{"formula": "TeCl", "sg": "#12", "xc": "r2SCAN+rVV10", "density ρ [g cm⁻³]": 4.61, "formation energy ΔEcp relative to the most competing phases [meV per atom]": 29, "E_coh [eV atom⁻¹]": 2.40}
{"formula": "GdPdZn2", "sg": "#63", "xc": "r²SCAN", "rigidity modulus [GPa]": 27, "Young's modulus of elasticity [GPa]": 73}
{"formula": "(40-1) Ba5Bi2O2 surface", "sg": "#12", "xc": "r2SCAN+rVV10", "E_surf [J m-2]": 0.54}
{"formula": "Sr2Ga2O5", "sg": "#46", "xc": "r²SCAN", "rigidity modulus [GPa]": 58, "Young's modulus of elasticity [GPa]": 151}
{"formula": "monoclinic InTaO4", "xc": "r²SCAN", "high-frequency dielectric constant ε∞ (r2SCAN)": 4.50}
{"formula": "(001) RaAlSi5O2N7 surface", "sg": "#1", "xc": "r²SCAN", "E_surf [J m-2]": 1.83}
{"formula": "C6H4BO2Br", "sg": "#15", "xc": "diffusion Monte Carlo on cohesion (with LDA's fixed nodes)", "atomisation energy per atom calculated with diffusion QMC [eV atom⁻¹]": 5.29}
{"formula": "clinopyroxene CoGeO3", "xc": "r²SCAN", "maximum local magnetic moment [μ_B]": 2.57, "saturation magnetization [T]": 0.00, "E(lowest non-FM order) − E(FM) [meV per magnetic atom]": -6, "measured": "ordered moment 2.86 μB (single crystal, for Co, 3 K, single-crystal neutron diffraction)"}
{"formula": "Ba2ZnSi2O7", "sg": "C2/c", "xc": "r²SCAN", "density ρ [g cm⁻³]": 4.72, "formation energy ΔEcp relative to the most competing phases [meV per atom]": -18, "E_coh [eV atom⁻¹]": 5.90, "measured": "Ba2ZnSi2O7 (C2/c): density 4.75 g/cm³ (Eu-doped)"}
{"formula": "V8MoCr2", "sg": "C2/m", "xc": "r²SCAN", "mean atomic volume [A^3/atom]": 13.1}
{"formula": "Y3VO6", "sg": "#148", "xc": "G0W0@HSE06", "minimum direct quasiparticle gap within a single spin channel (G_0W_0, HSE06 starting point) [eV]": 3.76, "CBM exchange splitting (G0W0, HSE06 starting point) [eV]": 0.91, "Eg (G0W0/HSE06) [eV]": 3.74, "exchange splitting of the valence band maximum from G0W0 on top of HSE06 [eV]": 2.58}
{"formula": "K2PbIn2O6", "sg": "#63", "xc": "the RPA on the volume (on r2SCAN's orbitals)", "RPA equilibrium volume [A^3/atom]": 15.92}
{"formula": "Zn2GeSiP4", "sg": "#82", "xc": "r2SCAN+rVV10", "magnetization M [μB/atom]": 0.00}
{"formula": "Fe5Ga3", "sg": "Cmmm", "xc": "r²SCAN", "incompressibility [GPa]": 145}
{"formula": "CaCdGe", "sg": "#189", "xc": "r²SCAN", "mean atomic volume [A^3/atom]": 22.9}
{"formula": "Ba4Nb2O9", "sg": "#150", "xc": "r²SCAN", "rigidity modulus [GPa]": 34, "Young's modulus of elasticity [GPa]": 90}